Simulation summary

formula; symmetry; case; method; cell volume per atom [A^3/atom]; observed
SrGe3O6; P-31c; -; r²SCAN; 12.8; -
hexagonal CuCN; P63mc; -; r²SCAN; 12.4; -
orthorhombic Na2PdH3; Immm; nonmagnetic calculation; HSE06; 12.5; -
tetragonal UAsP; P4/nmm; -; r²SCAN+rVV10; 20.3; -
Na3Fe4O8; P1; -; r²SCAN; 14.3; -
orthorhombic CaAuSn; Imm2; -; PBE; 24.6; CaAuSn (Pnma): volume = 23.54 Å³/atom (diffraction)
monoclinic ClF; P21/c; -; r²SCAN+rVV10; 18.3; -
monoclinic BaH2BO3(OH); P21; -; r²SCAN+rVV10; 9.4; -
monoclinic FeNbCl6; C2; -; r²SCAN+U+rVV10; 24.6; -
AcTh2H6; I4/mmm; -; r²SCAN+rVV10; 14.6; -
LaTiO2N; Pnma; -; PBE; 12.4; -
Li2AgGeO4; P4/nmm; -; r²SCAN; 12.2; -
tetragonal K7Ba4Bi5; I-4; -; r²SCAN; 46.9; -
orthorhombic CuHgSeI; P212121; -; HSE06+D3; 26.4; -
orthorhombic Ba5FeCr2O8; Pmmm; -; r²SCAN+U; 17.0; -
rhombohedral Pd3Pb2Se2; R-3m; -; r²SCAN; 21.7; -
Ni5Si2Te8; R-3m; -; r²SCAN; 21.4; -
trigonal Na2MnF4; P-3; -; r²SCAN; 13.5; -
monoclinic RbAg3Te2; C2/m; -; r²SCAN; 29.0; volume = 28.47 Å³/atom (diffraction)
tetragonal UW4C4; I4/m; -; r²SCAN; 12.3; -
cubic RbPdCrF6; F-43m; -; PBE; 15.9; -
hexagonal Ta2Nb3Si3B; P63/mcm; -; PBE; 14.9; -
orthorhombic LiMnFeO4; Pmn21; -; r²SCAN+U; 9.8; -
rhombohedral LuScO3; R-3; -; r²SCAN; 12.6; -
orthorhombic Li10B2N5; Immm; -; r²SCAN; 10.6; -
monoclinic HfTa2B7; C2/m; -; r²SCAN; 9.1; -
trigonal KC3F; P-3m1; -; r²SCAN+rVV10; 13.9; -
chalcopyrite Ga2AsP; -; -; HSE06; 21.6; -
monoclinic LaH(CN2); P21/m; -; r²SCAN+rVV10; 12.9; -
rhombohedral TlNbF6; R-3; -; r²SCAN+rVV10; 15.4; -
CoZrCl5F; P1; -; r²SCAN+U; 25.6; -
triclinic C7H8S2; P1; -; r²SCAN+D4; 11.2; -